| formula | symmetry | system | observed | theory | remark | result |
|---|---|---|---|---|---|---|
| Pd3Ni3Ag2AuSn6 | R3 | -2% biaxial strain in the (10-10) plane | - | PBEsol | - | volume per atom 17.4 Å³/atom |
| TiV₃Co₄Si₄ | Pm, #6 | - | - | r²SCAN | - | ρ_calc 6.319 g cm⁻³; mean nearest-neighbour distance 2.329 Å; lattice parameter a 5.967 Å; b 3.559 Å; lattice constant c 6.789 Å; angle between the a and c axes of the conventional cell 90.39 ° |
| GaB₃N₄ | Imm2, #44 | pressure: 4 GPa | - | HSE06@PBE | - | theoretical electronic band gap 2.49 eV |
| YPdAl₅ | P4/mmm, #123 | - | - | PBEsol | - | stiffness matrix element C33 195.8 GPa; stiffness matrix element C44 59.07 GPa; polycrystalline Poisson's ratio ν (Hill average) 0.227; longitudinal acoustic velocity (polycrystalline average) 6.446 km/s; aggregate shear-wave velocity VS 3.829 km/s; θD from the mean sound velocity 481.9 K |
| C₁₆H₄Br₄N₄ | P1̄, #2 | +1.2% biaxial strain parallel to (100) | - | HSE06+D3 | - | theoretical electronic band gap 2.32 eV |
| HfZrFe₇ | Cm, #8 | - | - | SCAN+rVV10 | - | net magnetic moment μ 1.68 Bohr magnetons per atom |
| InAl3P2Sb2 | Cmm2 | - | - | PBEsol | - | ΔHf -0.22 eV/atom |
| LiAgScAlS4 | I-4 | - | - | PBEsol | - | θD from the mean sound velocity 252.9 K |
| hexaiodobenzene (C₆I₆) | - | -1.5% biaxial strain parallel to (001) | - | LDA | - | theoretical electronic band gap 0.97 eV |
| Ir2Co8NiRh | C2 | - | - | r²SCAN | doubtful: it includes the strain energy of another functional's geometry | ΔHf 0.02 eV/atom |
| Sr₄AgCu₃ | Pmm2, #25 | - | - | BEEF-vdW | - | density of states N(E) averaged over approximately EF ± 0.2 eV 0.599 states/eV per atom |
| Ca₂Co₂Cu | Immm, #71 | - | - | AM05 | doubtful: it includes the strain energy of another functional's geometry | ΔHf 0.16 eV/atom |
| TeSe | Fm3̄m, #225 | - | - | RPA@r2SCAN | doubtful: it includes the strain energy of another functional's geometry | total-energy difference E − E_P1 163.1 meV atom⁻¹ |
| Pt₂NiIrAl₆ | P3m1, #156 | - | - | MACE-MPA-0 (machine-learned potential) | - | GH 73.60 GPa; VRH Young's modulus 190.6 GPa; stiffness matrix element C11 235.8 GPa; stiffness matrix element C12 99.42 GPa; stiffness matrix element C13 110.2 GPa; stiffness matrix element C33 288.6 GPa |
| FeGaO₄ | P2₁/c, #14 | - | - | PBEsol | not the ground state | volume per atom 9.5 Å³/atom |
| 4H-SnS₂ | - | +2% [112̄0] uniaxial strain | - | mTASK | - | 50th-percentile optical transition energy 7.219 eV |
| 2H-GeC | - | -0.75% biaxial strain parallel to (0001) | - | LDA | - | theoretical electronic band gap 2.31 eV |
| BaBiTe₂F | C2/m, #12 | - | - | HSE06+D3(BJ) | - | theoretical Eg^dir 1.102 eV; hole effective mass (harmonic mean over directions) 1.187 mₑ |
| Ba₂TiRuO₆ | P4/mmm, #123 | P4/mmm ordered phase, 67% dissimilar pairs | - | r²SCAN | - | ρ_calc 6.786 g cm⁻³; mean nearest-neighbour distance 2.145 Å |
| SnGeS2Se2 | Cm | -1% biaxial strain in the (100) plane | - | rev-vdW-DF2 | doubtful: the gap is so narrow that the bands may be inverted | electron effective mass 0.32 mₑ |
| Zr4TiO5 | C2/m | - | - | r²SCAN | - | lattice parameter a 9.899 Å; b 4.426 Å; lattice constant c 6.261 Å; ρ_calc 6.239 g cm⁻³; mean nearest-neighbour distance 2.171 Å; angle between the a and c axes of the conventional cell 107.0 ° |
| C₁₂H₁₂CrO₆ | R3, #146 | pressure: 1 GPa | - | r2SCAN+rVV10 | doubtful: the result may have an error that comes from the set-up or the analysis | electron effective mass 4.38 mₑ |
| γ-MoNi₃ | - | +0.8% biaxial strain parallel to (001) | unstrained MoNi3 (Pmmn): volume 11.90 Å³/atom (diffraction) | HSE06 | - | volume per atom 11.5 Å³/atom |
| HfWSi₂C₄ | P3m1, #156 | P3m1 ordered phase, 30% dissimilar pairs | - | PET-OMAD-S (machine-learned potential) | - | stiffness matrix element C44 33.95 GPa; highest zone-center phonon frequency of the computed cell 874.4 1/cm; total energy minus that of the P3m1 configuration in which 20% of pairs are unlike 54.35 meV atom⁻¹; polycrystalline Poisson's ratio ν (Hill average) 0.346; longitudinal acoustic velocity (polycrystalline average) 6.024 km/s; aggregate shear-wave velocity VS 2.920 km/s |